Simulation summary

Within r2SCAN, harmonic, Nb₄N₅ [I4/m] is found to have a lowest zone-centre optical mode frequency calculated with r2SCAN (negative if imaginary) of 126 cm^-1, a largest vibrational wavenumber at the Brillouin-zone centre (r2SCAN, LO shift omitted) of 651 cm^-1, a lowest cell-doubling phonon frequency (r2SCAN, negative if imaginary) of 96 cm^-1, a most negative vibrational frequency with the r2SCAN meta-GGA (0 if all frequencies are real) of 0 cm^-1, a highest r2SCAN phonon frequency of 679 cm^-1 and a r²SCAN mean phonon frequency of 376 cm^-1.

Within r2SCAN+rVV10, CsTi3GaBi4 [P6/mmm] (remark: the magnetic order is undecided) is found to have a maximum magnetic moment on an individual atom of 0.53 μ_B, a volume magnetization μ0M of 0.08 T, an absolute DOS spin polarization at EF of 27 % and a ferromagnetic stabilization energy relative to the lowest competing magnetic order of 0.0 meV per magnetic atom.

Within r2SCAN meta-GGA, CaPt₆Hg₃B₂ [P6/mmm] is found to have a modulus of rigidity (G) of 38 GPa and a Young's modulus (Y) of 104 GPa.

Within HSE06 hybrid DFT, CuCdSCl [Pmmn] is found to have a calculated bandgap energy of 1.2 eV.

Within r2SCAN meta-GGA, the (100) Ca₂YGa₃HfSi₂O₁₄ surface [C2] (atoms: as cut, against: SiC) is found to have a semilocal ionization energy of 7.24 eV, an electron affinity Eea calculated with a semilocal XC functional of 2.50 eV, a semilocal conduction-band offset ΔEc with respect to cubic SiC of 1.99 eV, a hole barrier height from cubic SiC without a hybrid functional of 1.04 eV and a minimum barrier height (electron or hole) from cubic SiC in semilocal DFT of 1.04 eV.

Within r2SCAN meta-GGA, Sc2Ti2ON2 [R-3m] is found to have a net magnetization of 0.0 μB/atom.

Ta₃Co₂OsN [Fd3̄m] was studied in r2SCAN meta-GGA, where its modulus of rigidity (G) equals 141 GPa and its Young's modulus (Y) equals 363 GPa.

GdMg7Hg24SbTe31 [R3m] was studied in r2SCAN+rVV10 (remark: the magnetic order is undecided), where its net magnetization equals 0.1 μB/atom.

A neutral C vacancy in TaNbC2 [P63/mmc] (C-rich) was studied in r2SCAN meta-GGA, where its formation enthalpy equals 0.4 eV.

Within r2SCAN meta-GGA, CdSnO₂(OH)₂ [C2/m] is found to have a bulk elastic modulus of 99 GPa.

Experimentally, MoO3 (Pnma) has a volume of 12.69 Å³/atom (diffraction). molybdic anhydride [C2] was studied in r2SCAN meta-GGA, where its volume equals 15 Å3/atom.

Within r2SCAN meta-GGA, the (021) Ga₄GeBiAs₂ surface [Pmm2] is found to have a surface energy of 0.6 J/m2.

K₁₆Cd₈OTe₁₅ [P1̄] was studied in r2SCAN+rVV10, where its volume equals 36 Å3/atom.

Within r2SCAN meta-GGA, Ni₃RhTe₂ [P4mm] is found to have a ρ of 9.61 g/cc, a signed distance to the hull of all other phases (positive above) of 222 meV atom⁻¹, a crystal binding energy relative to isolated atoms of 4.01 eV atom⁻¹ and a D(EF) of 0.91 per eV per atom.

the (130) Na₅WSbSe₈ surface [C2] was studied in r2SCAN meta-GGA, where its surface energy equals 0.2 J/m2.

Within r2SCAN meta-GGA, the (100) Ag₁₃Zn₂ surface [P1̄] is found to have an E_vac − EF of 4.1 eV.